{"formula": "MgTiZnGa", "sg": "Pmmm", "xc": "PET-OMat-S (machine-learned potential)", "average volume per atom [Å3/atom]": 16.4}
{"formula": "ordered Mg₁.₅Hg₀.₅Ag", "sg": "P4/mmm", "xc": "r2SCAN-L", "average volume per atom [Å3/atom]": 19.0}
{"formula": "Mn5Pt4Au", "sg": "P4/mmm", "xc": "r2SCAN+rVV10", "remark": "not the ground state", "average volume per atom [Å3/atom]": 15.1}
{"formula": "MnPd₃Ni₁₂", "sg": "P4/mmm", "xc": "GGA-PBEsol", "average volume per atom [Å3/atom]": 11.4}
{"formula": "Ca₆Cd₂N", "sg": "Fm3̄m", "xc": "HSE06", "average volume per atom [Å3/atom]": 29.2}
{"formula": "MgV₂S₄", "sg": "Imm2", "case": "at 4 GPa", "xc": "GGA-PBEsol", "average volume per atom [Å3/atom]": 15.7}
{"formula": "Ge2Sn4Se5Te", "sg": "P3m1", "xc": "PET-OMAD-S (machine-learned potential)", "average volume per atom [Å3/atom]": 25.5}
{"formula": "PtS", "sg": "P42/mmc", "case": "-0.75% biaxial strain in the (001) plane", "xc": "WC", "average volume per atom [Å3/atom]": 18.3, "experiment": "unstrained PtS (P42/mmc): volume = 18.36 Å³/atom (diffraction)"}